{"compound": "SSeTi", "system": "sheet, using the SnSSe cell parameters", "method": "DFT (PBE)", "remark": "doubtful", "ionization energy [eV]": 5.78}
{"compound": "cadmium fluoride", "space_group": "#225", "system": "using the HgF2 cell parameters", "measured": "unstrained CdF2 (Fm-3m): band gap 7.8 eV (an indirect gap, at an unstated temperature)", "method": "GW (G0W0 from PBE)", "theoretical band gap [eV]": 4.69}
{"compound": "zinc-blende ZnSe", "space_group": "F-43m", "measured": "bulk modulus 62.4 GPa", "method": "PET-OMat-S (machine-learned potential)", "bulk modulus [GPa]": 56}
{"compound": "GeSi5N8", "space_group": "Pm", "system": "+1% biaxial strain in the (010) plane", "method": "HSE06@PBE", "theoretical band gap [eV]": 5.51}